First-principles data

PET-OMat-S (machine-learned potential) run on S1 Se5 Sn5 Zn1 (Pm) finished: enthalpy of formation = -0.44 eV/atom
PBE+U run on Co7SnO12 (R-3) finished: enthalpy of formation = -1.25 eV/atom
DFT-PBE run on Au2 Cu8 Ni1 Tb1 (P6_3/mmc) finished: enthalpy of formation = -0.15 eV/atom
DFT (r2SCAN) run on Ga1 Ge1 Sb3 Sn1 Te8 (Pm) finished: enthalpy of formation = -0.05 eV/atom
DFT (LDA) run on Fe2CoNi (P4/mmm) (remark: doubtful: it includes the strain energy of another functional's geometry) finished: enthalpy of formation = 0.03 eV/atom
DFT-PBEsol run on Zn2SiMoO7 (Cm) finished: enthalpy of formation = -2.02 eV/atom
PET-OMat-S (machine-learned potential) run on N3 Nb1 V2 (P-3m1) finished: enthalpy of formation = -0.98 eV/atom
DFT (r2SCAN) run on NiAs-type PtSn finished: enthalpy of formation = -0.64 eV/atom [experimental value: formation enthalpy -117 kJ/mol, or -0.607 eV/atom (NiAs type, 298 K)]
DFT-PBEsol run on Ag12 Sb1 Sn3 (Pmm2) finished: enthalpy of formation = -0.04 eV/atom
LAK run on Al3 N2 W1 (Imm2) finished: enthalpy of formation = -0.18 eV/atom
DFT-PBEsol run on SiGe (P63/mmc) finished: enthalpy of formation = 0.28 eV/atom
WC run on Pt1 Sb1 (Fm-3m) (remark: doubtful: it includes the strain energy of another functional's geometry) finished: enthalpy of formation = -0.26 eV/atom [experimental value: Pt1 Sb1 (P63/mmc): formation enthalpy -105 kJ/mol (298.15 K, direct synthesis calorimetry)]
r²SCAN+D3(BJ) run on AlSb (I-4m2) finished: enthalpy of formation = 0.10 eV/atom [experimental value: AlSb (F-43m): formation enthalpy -12.034 kcal/mol, or -0.26092 eV/atom (298 K)]
revPBE run on wurtzite BeTe finished: enthalpy of formation = -0.25 eV/atom
PW91 run on AgTaS3 (Amm2) (remark: doubtful: it includes the strain energy of another functional's geometry) finished: enthalpy of formation = -0.41 eV/atom
PW91 run on Al1 Ba2 Se6 Ta1 (P4/mmm) (remark: doubtful: it includes the strain energy of another functional's geometry) finished: enthalpy of formation = -1.18 eV/atom
DFT-PBE run on ordered PbSi1.5Ge1.5C (R3m) finished: enthalpy of formation = 0.49 eV/atom
DFT (r2SCAN) run on Ge1 Pd6 Si2 (P-6) finished: enthalpy of formation = -0.65 eV/atom
DFT-PBE run on Co1 Mn1 Ni6 (P4/mmm) (remark: doubtful: it includes the strain energy of another functional's geometry) finished: enthalpy of formation = -0.03 eV/atom
SCAN run on B-Ta2O5 (C2/c) (remark: doubtful: it includes the strain energy of another functional's geometry) finished: enthalpy of formation = -3.10 eV/atom [experimental value: Ta2O5 (phase not stated): formation enthalpy -2047 kJ/mol, or -3.0308 eV/atom (298 K)]
MACE-MPA-0 (machine-learned potential) run on Fe4 Ir2 Ni1 Pt1 (C2/m) finished: enthalpy of formation = -0.08 eV/atom
DFT-PBE run on HfTiSiGe (Pmmm) finished: enthalpy of formation = -0.44 eV/atom
WC run on Cd1 O3 V1 (Cmcm) (remark: doubtful: it includes the strain energy of another functional's geometry) finished: enthalpy of formation = -1.87 eV/atom
DFT (r2SCAN) run on Hf1 Pd1 Si2 (Pmc2_1) finished: enthalpy of formation = -0.46 eV/atom
PET-MAD-S 1.6 (machine-learned potential) run on I6 Li2 Pb1 Sn1 (P4/mmm) finished: enthalpy of formation = -0.74 eV/atom
DFT-PBE run on LiFe6Ga4 (R-3m) (remark: doubtful: it includes the strain energy of another functional's geometry) finished: enthalpy of formation = -0.14 eV/atom
DFT-PBE run on C3 Y2 (I-43d) (remark: doubtful: it includes the strain energy of another functional's geometry) finished: enthalpy of formation = -0.35 eV/atom
LAK run on Hf4Se7Te (Cm) (remark: doubtful: it includes the strain energy of another functional's geometry) finished: enthalpy of formation = -1.37 eV/atom
vdW-DF-cx run on RuMnPtNi (Pmmm) finished: enthalpy of formation = -0.06 eV/atom
MACE-MPA-0 (machine-learned potential) run on Ba2 O6 Ru1 Ti1 (Amm2) finished: enthalpy of formation = -2.55 eV/atom
DFT-PBE run on alpha′-NaV2O5, started as Pmn21 (remark: doubtful: it includes the strain energy of another functional's geometry) finished: enthalpy of formation = -2.34 eV/atom
DFT (r2SCAN) run on InSr2NbO6 (P4/mmm) (remark: doubtful: it includes the strain energy of another functional's geometry) finished: enthalpy of formation = -2.77 eV/atom